PbSe (space group R3m) by N12 -> V/N 35.4 Å³/atom; vs experimental value: PbSe (Fm-3m): volume = 28.71 Å³/atom (diffraction)
TlZnI3 (space group C2/m) by r2SCAN+rVV10 -> V/N 38.1 Å³/atom
rock-salt YS (space group Fm-3m) by PBEsol -> V/N 20.3 Å³/atom; vs experimental value: volume = 20.65 Å³/atom (diffraction)
Hf3Zr3Ta2N2 (space group Fmmm) by r²SCAN -> V/N 17.8 Å³/atom
LaNiSb (space group P6_3/mmc) by PET-OMat-S (machine-learned potential) -> V/N 23.9 Å³/atom
Ba2ScBiN6 (space group P4/mmm), ε_[110] = +2.4%, uniaxial by HSE06 -> V/N 15.9 Å³/atom
PuPt5 (space group R3m) by PET-OMat-S (machine-learned potential) -> V/N 17.7 Å³/atom
Ca6Mg2CN (space group P4/mmm), 0.5 GPa by PBEsol -> V/N 25.1 Å³/atom
HfZrTaTe6 (space group R3) by rev-vdW-DF2 -> V/N 28.6 Å³/atom
C2Si3 (space group Imma), 4.5 GPa by MEAM (force field) (remark: doubtful: it relaxed to a cell whose proportions differ from the given one's by over 8%) -> V/N 12.3 Å³/atom
Hf6MoCu (space group Pmmm) by HSE06 -> V/N 20.2 Å³/atom
MoCoNi2Si5 (space group Imm2), (100) biaxial strain, ε = -1% by PET-OMat-S (machine-learned potential) -> V/N 13.5 Å³/atom
V5CrMn6 (space group Immm) by r²SCAN -> V/N 11.5 Å³/atom
LaLuS3 (space group Pnma) by MACE-MPA-0+D3(BJ) (machine-learned potential) -> V/N 23.4 Å³/atom
Sr2RuFeO6 (space group C2/m), ε_[100] = -0.5%, uniaxial by PET-OMat-S (machine-learned potential) -> V/N 12.4 Å³/atom
ScBiFe2O6 (space group R3), spin polarisation off by PBEsol -> V/N 10.2 Å³/atom
Na2ScMnO4 (space group P2/m) by r²SCAN -> V/N 11.1 Å³/atom
Li4CdN2 (space group C2/m), +2.4% biaxial strain in the (0001) plane by LDA -> V/N 11.0 Å³/atom
Sr4Zr3O10 (space group I4/mmm), ε_[100] = +2%, uniaxial by rigid-ion Morse (force field) -> V/N 15.2 Å³/atom
Fe13Ge3 (space group Pm-3m) by HSE06 (remark: doubtful) -> V/N 12.7 Å³/atom
Li6PS5Cl argyrodite by LDA -> V/N 19.4 Å³/atom
CoNi4Al5 (space group P3m1), -1.2% biaxial strain in the (0001) plane by MACE-MPA-0 (machine-learned potential) -> V/N 12.6 Å³/atom
Sb4Se3 (space group R-3m), (0001) biaxial strain, ε = -1.5% by HSE06+D3(BJ) -> V/N 26.0 Å³/atom
CdMgTiSe4 (space group I-4) by MACE-MPA-0 (machine-learned potential) -> V/N 29.0 Å³/atom